DFT results

Ba6PtNi [No. 163] | PBEsol (remark: without LO-TO splitting) | highest-frequency Γ mode without LO–TO splitting 110 cm-1
(100)-oriented SrCuCo2F8 surface [No. 65], film 10.2 angstroms in thickness | HISS | electron affinity 4.48 eV
Rb2MgCdF6 [Fm-3m], (110) surface, 11.9 Å film | r2SCAN+D3(BJ)-ATM | VBM depth below vacuum 7.26 eV
zinc metagermanate ilmenite, Rh(Ge), substituted fraction x = 1/8 | PBE0 | total spin moment ms of the cell 1 Bohr magnetons
La2Pd2Zn [No. 12] | MACE-MPA-0 (machine-learned potential) | bulk modulus 64 GPa
gold(III) oxide [No. 43] | HSE06 | volume per atom 13.3 Å3/atom [experimental value: volume = 12.95 Å³/atom (diffraction)]
Cd2Ge2PBiAs2 [No. 5] | AM05 (remark: doubtful: it includes the strain energy of another functional's geometry) | formation energy referenced to the C2 phases of Cd2Ge2PAs3 and Cd2Ge2PBi3 12.73 meV atom⁻¹
(100)-oriented Au2Cu2SnSb surface [No. 107], film 4.2 angstroms in thickness | HSE06 | theoretical electronic band gap 0.00 eV
CaMg5P4 [No. 164] | PET-MAD-S 1.6+D3(BJ) (machine-learned potential) | second-order elastic constant C44 43.85 GPa | Voigt-Reuss-Hill Poisson ratio ν_VRH 0.230 | longitudinal wave speed cL in a polycrystal 7.111 km s⁻¹ | transverse elastic wave velocity in the polycrystal 4.212 km s⁻¹ | Debye temperature from elastic wave velocities 511.6 K
(100)-oriented SrAu2Zn2 surface [No. 139], film 8.4 angstroms in thickness | r2SCAN (remark: doubtful) | density of electronic states g(E) within roughly 0.2 eV on either side of the Fermi level 0.401 states/eV per atom
Zn8S3Se2Te3 [No. 6], Sb(Se) (site 2 of 2), substituted fraction x = 1/4 | HSE06 (remark: doubtful) | theoretical largest eigenvalue gap in the neighborhood of the Fermi level 0.872 eV | total spin moment ms of the cell 0.000 Bohr magnetons | largest single-site spin moment (m_max) 0.000 Bohr magnetons
Sr2RuZnO6 [C2/m] | GAM | density of electronic states g(E) within roughly 0.4 eV on either side of the Fermi level 0.343 states/eV per atom | spin polarisation in the vicinity of the Fermi level 87.74 % | largest single-site spin moment (m_max) 1.381 Bohr magnetons
BaCaLa2Rh [No. 123], O(i)×, supercell of 30 atoms | r2SCAN | density of electronic states g(E) within roughly 0.4 eV on either side of the Fermi level 0.934 states/eV per atom
Na5AuBr4 [No. 12] | PBEsol | hole effective mass mh* harmonically averaged over directions 1.380 mₑ
Pt2NiAgCu8 [P2/m] | HSE06 | density of electronic states g(E) within roughly 0.4 eV on either side of the Fermi level 0.277 states/eV per atom
ScZnGa5 [No. 123], Vac(Ga)× (12-fold site), supercell of 28 atoms | r2SCAN | mean outward displacement of first-shell atoms from the defect site -0.120 Å | maximum atomic displacement in the host lattice 0.245 Å
LiNbO3-type zinc metatitanate, Ca(Ti), substituted fraction x = 1/8 | r2SCAN+rVV10 | energy of substitution 6.04 eV
(10-10)-oriented ordered Sn0.5Ge0.25Si0.25 surface [No. 164], H-terminated 3.7 Å slab | r2SCAN | slab thickness between the outermost non-H nuclei 1.284 Å | minimum interatomic distance excluding H atoms 2.468 Å
Ta4W3Ir [No. 47] | LDA | density of electronic states g(E) within roughly 0.4 eV on either side of the Fermi level 0.541 states/eV per atom
Pb2HgO2Cl2 [C2/m], sheet, 2 layers | TPSS | electron affinity 3.29 eV
TiVO3 [No. 155], Va(V)×, supercell of 40 atoms | r2SCAN+D3(BJ) (remark: doubtful: the moment doesn't fit the electron count, so bands are partly filled on this k-mesh) | total spin moment ms of the cell 2.432 Bohr magnetons | largest single-site spin moment (m_max) 1.774 Bohr magnetons
Na2LiTlCl6 [No. 146], Ag(Na) (site 1 of 2), substituted fraction x = 1/6 | PBEsol (remark: doubtful) | theoretical largest eigenvalue gap in the neighborhood of the Fermi level 2.869 eV
CaYIr [F-43m], (110) surface, 16.6 Å film | optB86b-vdW | electron affinity 3.20 eV
(100)-oriented Ru2CuAl3 surface [No. 129], film 8.5 angstroms in thickness | PBEsol | work function Φ 4.91 eV
SnHg3S4 [No. 121] | HSEsol | theoretical electronic band gap 1.15 eV
michenerite (PdBiTe), Vac(Te)×, 24-site supercell, all Δμ = 0 relative to the elemental phases | HSE06 (remark: doubtful: it includes the strain energy of another functional's geometry) | defect formation enthalpy ΔHf 1.94 eV
KVS2O8 [No. 148] | r2SCAN | a-axis length 4.803 Å | unit-cell parameter c 23.69 Å [experimental value: a = 4.781, c = 23.545 Å (single crystal, 143 K)]
PdCu6 [No. 166], Zn(Cu) (site 3 of 3), substituted fraction x = 1/24 | r2SCAN+SOC | density of electronic states g(E) within roughly 0.4 eV on either side of the Fermi level 0.289 states/eV per atom
Cd2Sn2PAs3 [No. 5] | BEEF-vdW | shear modulus (VRH average) 22.43 GPa | Hill-averaged Young's modulus 57.95 GPa | Voigt-Reuss-Hill Poisson ratio ν_VRH 0.292 | longitudinal wave speed cL in a polycrystal 3.868 km s⁻¹ | transverse elastic wave velocity in the polycrystal 2.097 km s⁻¹ | Debye temperature from elastic wave velocities 226.2 K
Pd4Si [No. 125] | PBEsol | second-order elastic constant C33 228.2 GPa | second-order elastic constant C44 28.62 GPa | Voigt-Reuss-Hill Poisson ratio ν_VRH 0.398 | longitudinal wave speed cL in a polycrystal 4.829 km s⁻¹ | transverse elastic wave velocity in the polycrystal 1.990 km s⁻¹ | Debye temperature from elastic wave velocities 273.6 K [experimental value: Pd4Si (amorphous): Poisson's ratio = 0.416 (293 K)]
(110)-oriented Ag2BiSbSe4 surface [No. 74], film 14.3 angstroms in thickness | HSE06 | theoretical electronic band gap 0.77 eV
Zr2AuAg [No. 139], Pt(Au), substituted fraction x = 1/8 | HSE06 | density of electronic states g(E) within roughly 0.4 eV on either side of the Fermi level 0.844 states/eV per atom